Simulation summary

LuSbO₄ [P2₁/c, #14] / DFT (r2SCAN) / magnetic moment 0.0 μB/atom
Ta₂Mo (103) [I4/mmm, #139] / DFT (r2SCAN) / surface energy 2.8 J/m2
RbAu₅ [P6/mmm, #191] / DFT (r2SCAN) / volume 22 Å³/atom [experiment: volume 21.29 Å³/atom (diffraction)]
potassium disulfide [P6̄2m, #189] / r2SCAN+rVV10 / magnetic moment 0.0 μB/atom
Na₆SrBr₈ [Fm3̄m, #225] / DFT (r2SCAN) / calculated band gap 5.0 eV
PbSb2O6-type calcium metaantimonate [P3̄1m, #162] / hybrid DFT (HSE06) / lattice thermal conductivity along a at 300 K by the Boltzmann equation in HSE06 16.95 W/(m K) / lattice thermal conductivity along b at 300 K by the Boltzmann equation in HSE06 16.95 W/(m K) / lattice thermal conductivity along c at 300 K by the Boltzmann equation in HSE06 5.52 W/(m K) / free path beyond which half of the heat is carried at 300 K by the Boltzmann equation in HSE06 46.0 nm / mean lattice thermal conductivity with one isotope of each element at 300 K by the Boltzmann equation in HSE06 13.30 W/(m K) / share of the heat-carrying phonons' scattering that is by four-phonon collisions at 300 K by the Boltzmann equation in HSE06 4.6 %
La₂InGe₂ (301) [P4/mbm, #127] / r2SCAN+rVV10 / surface energy 1.1 J/m2
zinc blende GeSi / strained cells' levels (r2SCAN, without spin-orbit coupling) / holes' deformation potential 3.5 eV